Calculated properties

When rhombohedral WTeO6 in R-3, no. 148 (at 300 K) is calculated with r²SCAN, the κ_lat is 28 W m-1 K-1, the lattice contribution to thermal conductivity in the isotopically pure limit is 28 W m-1 K-1, the lattice thermal conductivity at a grain size of 100 nm is 17 W m-1 K-1, the thermal diffusivity due to phonons is 11 mm²/s, the heat capacity at constant volume (C_v) is 2.46 MJ/(m³ K) and the heat-capacity-weighted anharmonic phonon linewidth as a percentage of frequency is 1.2.
We ran r²SCAN+U on MnGeO3 in C2/c (at 600 K) and found that its lattice thermal conductivity along the a axis is 2.7 W m-1 K-1, its lattice thermal conductivity along [010] is 2.4 W m-1 K-1 and its lattice thermal conductivity κ_l in the c direction is 3.5 W m-1 K-1.
When Ga2GeO5 in Cmcm (at 300 K) is calculated with r²SCAN, the κ_lat is 4.4 W m-1 K-1, the lattice contribution to thermal conductivity in the isotopically pure limit is 4.4 W m-1 K-1, the lattice thermal conductivity at a grain size of 100 nm is 3.3 W m-1 K-1, the thermal diffusivity due to phonons is 1.5 mm²/s, the heat capacity at constant volume (C_v) is 2.82 MJ/(m³ K) and the heat-capacity-weighted anharmonic phonon linewidth as a percentage of frequency is 5.8.
When orthorhombic ScK3P2 in Ibam, no. 72 (at 600 K) is calculated with r²SCAN+rVV10, the κ_lat is 0.78 W m-1 K-1, the lattice contribution to thermal conductivity in the isotopically pure limit is 0.78 W m-1 K-1, the lattice thermal conductivity at a grain size of 100 nm is 0.71 W m-1 K-1, the thermal diffusivity due to phonons is 0.60 mm²/s, the heat capacity at constant volume (C_v) is 1.31 MJ/(m³ K) and the heat-capacity-weighted anharmonic phonon linewidth as a percentage of frequency is 7.8.
When orthorhombic cadmium germanium nitride in Pna21, no. 33 (at 300 K) is calculated with r²SCAN, the lattice thermal conductivity along the a axis is 24 W m-1 K-1, the lattice thermal conductivity along [010] is 28 W m-1 K-1 and the lattice thermal conductivity κ_l in the c direction is 27 W m-1 K-1.
When CaFe2PN in Cmcm (at 300 K) is calculated with r²SCAN (remark: metallic, and in good metals electrons carry most of the heat; the lattice part leaves out scattering by electrons, so may be too high), the lattice thermal conductivity along the a axis is 14 W m-1 K-1, the lattice thermal conductivity along [010] is 17 W m-1 K-1 and the lattice thermal conductivity κ_l in the c direction is 16 W m-1 K-1.
We ran r²SCAN on trigonal AlPdLiF6 in P-31c, no. 163 (at 600 K) and found that its lattice thermal conductivity along the a axis is 3.2 W m-1 K-1, its lattice thermal conductivity along [010] is 3.2 W m-1 K-1 and its lattice thermal conductivity κ_l in the c direction is 3.1 W m-1 K-1.
When YBiSe3 in P21/m (at 300 K) is calculated with r²SCAN+rVV10, the κ_lat is 1.7 W m-1 K-1, the lattice contribution to thermal conductivity in the isotopically pure limit is 1.7 W m-1 K-1, the lattice thermal conductivity at a grain size of 100 nm is 1.2 W m-1 K-1, the thermal diffusivity due to phonons is 1.3 mm²/s, the heat capacity at constant volume (C_v) is 1.34 MJ/(m³ K) and the heat-capacity-weighted anharmonic phonon linewidth as a percentage of frequency is 2.3.
When Cd2SrSb2 (P-3m1) is measured, the thermal conductivity is 2 W/(m K) (polycrystal, 300 K, less the electrons' part). We ran r²SCAN+rVV10 on trigonal Cd2SrSb2 in P-3m1, no. 164 (at 300 K) and found that its κ_lat is 2.6 W m-1 K-1, its lattice contribution to thermal conductivity in the isotopically pure limit is 2.7 W m-1 K-1, its lattice thermal conductivity at a grain size of 100 nm is 1.6 W m-1 K-1, its thermal diffusivity due to phonons is 2.0 mm²/s, its heat capacity at constant volume (C_v) is 1.34 MJ/(m³ K) and its heat-capacity-weighted anharmonic phonon linewidth as a percentage of frequency is 2.9.
We ran r²SCAN on orthorhombic Zn4CdSe4S in Imm2, no. 44 (at 300 K) and found that its lattice thermal conductivity along the a axis is 11 W m-1 K-1, its lattice thermal conductivity along [010] is 8.2 W m-1 K-1 and its lattice thermal conductivity κ_l in the c direction is 9.3 W m-1 K-1.
When KGaPH in P3m1 (at 300 K) is calculated with r²SCAN, the lattice thermal conductivity along the a axis is 5.4 W m-1 K-1, the lattice thermal conductivity along [010] is 5.4 W m-1 K-1 and the lattice thermal conductivity κ_l in the c direction is 3.3 W m-1 K-1.
We ran r²SCAN on Zr2Pt2AlBi in I-42d (at 600 K) and found that its lattice thermal conductivity along the a axis is 5.0 W m-1 K-1, its lattice thermal conductivity along [010] is 5.0 W m-1 K-1 and its lattice thermal conductivity κ_l in the c direction is 4.5 W m-1 K-1.
When T2-MgAl2C2 in P-3m1 (at 600 K) is calculated with r²SCAN, the κ_lat is 9.4 W m-1 K-1, the lattice contribution to thermal conductivity in the isotopically pure limit is 9.5 W m-1 K-1, the lattice thermal conductivity at a grain size of 100 nm is 7.5 W m-1 K-1, the thermal diffusivity due to phonons is 2.9 mm²/s, the heat capacity at constant volume (C_v) is 3.28 MJ/(m³ K) and the heat-capacity-weighted anharmonic phonon linewidth as a percentage of frequency is 3.2.
We ran r²SCAN on tetragonal ErSF in P4/nmm, no. 129 (at 300 K) and found that its κ_lat is 5.0 W m-1 K-1, its lattice contribution to thermal conductivity in the isotopically pure limit is 5.0 W m-1 K-1, its lattice thermal conductivity at a grain size of 100 nm is 3.6 W m-1 K-1, its thermal diffusivity due to phonons is 2.1 mm²/s, its heat capacity at constant volume (C_v) is 2.38 MJ/(m³ K) and its heat-capacity-weighted anharmonic phonon linewidth as a percentage of frequency is 2.6.
When alpha-yttrium pyrosilicate (at 600 K) is calculated with r²SCAN, the lattice thermal conductivity along the a axis is 1.6 W m-1 K-1, the lattice thermal conductivity along [010] is 1.5 W m-1 K-1 and the lattice thermal conductivity κ_l in the c direction is 1.4 W m-1 K-1.
When tetragonal ZnCdMg6O8 in P4/mmm, no. 123 (at 300 K) is calculated with r²SCAN, the κ_lat is 9.3 W m-1 K-1, the lattice contribution to thermal conductivity in the isotopically pure limit is 9.5 W m-1 K-1, the lattice thermal conductivity at a grain size of 100 nm is 5.5 W m-1 K-1, the thermal diffusivity due to phonons is 2.9 mm²/s, the heat capacity at constant volume (C_v) is 3.27 MJ/(m³ K) and the heat-capacity-weighted anharmonic phonon linewidth as a percentage of frequency is 2.6.
We ran r²SCAN+rVV10 on orthorhombic AuRbS in Cmcm, no. 63 (at 300 K) and found that its lattice thermal conductivity along the a axis is 1.7 W m-1 K-1, its lattice thermal conductivity along [010] is 0.83 W m-1 K-1 and its lattice thermal conductivity κ_l in the c direction is 1.4 W m-1 K-1.
We ran r²SCAN on beta-strontium aluminate in P63, no. 173 (at 600 K) and found that its lattice thermal conductivity along the a axis is 1.3 W m-1 K-1, its lattice thermal conductivity along [010] is 1.3 W m-1 K-1 and its lattice thermal conductivity κ_l in the c direction is 1.7 W m-1 K-1.
When orthorhombic V2B3 in Cmcm, no. 63 (at 600 K) is calculated with r²SCAN (remark: metallic, and in good metals electrons carry most of the heat; by r2SCAN, their part is 56 W/(m K) at 300 K; the lattice part leaves out scattering by electrons, so may be too high), the lattice thermal conductivity along the a axis is 41 W m-1 K-1, the lattice thermal conductivity along [010] is 28 W m-1 K-1 and the lattice thermal conductivity κ_l in the c direction is 48 W m-1 K-1.
When Ti3O in P312 (at 600 K) is calculated with r²SCAN (remark: metallic, and in good metals electrons carry most of the heat; the lattice part leaves out scattering by electrons, so may be too high), the lattice thermal conductivity along the a axis is 7.2 W m-1 K-1, the lattice thermal conductivity along [010] is 7.2 W m-1 K-1 and the lattice thermal conductivity κ_l in the c direction is 8.7 W m-1 K-1.
We ran r²SCAN on Mg2ZrO4 in C2/m (at 300 K) and found that its lattice thermal conductivity along the a axis is 9.1 W m-1 K-1, its lattice thermal conductivity along [010] is 17 W m-1 K-1 and its lattice thermal conductivity κ_l in the c direction is 13 W m-1 K-1.
We ran r²SCAN on Mg3HgS4 in Pmn21 (at 300 K) and found that its lattice thermal conductivity along the a axis is 4.2 W m-1 K-1, its lattice thermal conductivity along [010] is 3.4 W m-1 K-1 and its lattice thermal conductivity κ_l in the c direction is 4.6 W m-1 K-1.
We ran r²SCAN on tetragonal Sc2Ba3O5S in P4/mmm, no. 123 (at 600 K) and found that its κ_lat is 1.9 W m-1 K-1, its lattice contribution to thermal conductivity in the isotopically pure limit is 1.9 W m-1 K-1, its lattice thermal conductivity at a grain size of 100 nm is 1.7 W m-1 K-1, its thermal diffusivity due to phonons is 0.85 mm²/s, its heat capacity at constant volume (C_v) is 2.22 MJ/(m³ K) and its heat-capacity-weighted anharmonic phonon linewidth as a percentage of frequency is 6.1.
We ran r²SCAN on Cu2SiSe3 in Cmc21 (at 300 K) and found that its lattice thermal conductivity along the a axis is 4.0 W m-1 K-1, its lattice thermal conductivity along [010] is 4.0 W m-1 K-1 and its lattice thermal conductivity κ_l in the c direction is 4.6 W m-1 K-1.